With PBE, we obtain for hexagonal TiTaAlB6 (P-6m2) an energy of formation of -0.6 eV/atom.
With r2SCAN, we obtain for γ-CsPbI3 (Pnma) an energy of formation of -1.2 eV/atom. In the lab, CsPbI3 (Pnma) shows a formation enthalpy of -538.9 kJ/mol, or -1.117 eV/atom (solution calorimetry in DMSO).
With r2SCAN+rVV10, we obtain for tetragonal CaZn2Ge2 (I4/mmm) an energy given off on taking up N2 of 1.68 eV per molecule.
Calculations on K7Mn2O6I3 (P-6) with r2SCAN yield a net moment of 0.0 μB/atom.
Calculations on tetragonal RbNaIn2Te4 (I-4) with r2SCAN+rVV10 yield an energy of formation of -0.7 eV/atom.
With r2SCAN+rVV10, we obtain for hexagonal GeH3AsO6 (P63) a volume of 9 Å³/atom.
With r2SCAN+rVV10, we obtain for CsOsTeO6 (Imma) a net moment of 0.0 μB/atom.
With r2SCAN, we obtain for orthorhombic SrMnSb2 (Pnma) an energy of formation of -0.8 eV/atom.
With r2SCAN, we obtain for tetragonal Fe2Ir2Al (I4/mmm) a volume of 13 Å³/atom.
Calculations on cubic Cs2S (Fm-3m) with r2SCAN yield a volume of 45 Å³/atom. Experimentally, Cs2S (Pnma) has a volume of 39.93 Å³/atom (diffraction).
With r2SCAN, we obtain for Fe2Co4B3 (I4/mcm) a volume of 9 Å³/atom.
Calculations on orthorhombic AcCoO3 (Imma) with r2SCAN+U yield a net moment of 0.4 μB/atom.
Calculations on BaReO4Cl (I-4) with HSE06 yield a calculated least direct gap of 5.06 eV and a calculated band gap with spin-orbit coupling of 4.86 eV.
Calculations on rhombohedral EuAl2Sb2O7 (R32) with r2SCAN yield an energy of formation of -2.5 eV/atom.
Calculations on monoclinic TlInTeSe (Cm) with HSE06 yield a calculated least direct gap of 2.00 eV.
Calculations on Ca2Bi (P-62m) with r2SCAN+rVV10 yield a largest atomic moment of 0.20 μB, a magnetisation of 0.12 T, a size of the spin polarisation at Fermi level of 98 % and a lead of parallel spins over the best other order of 84.6 meV per magnetic atom.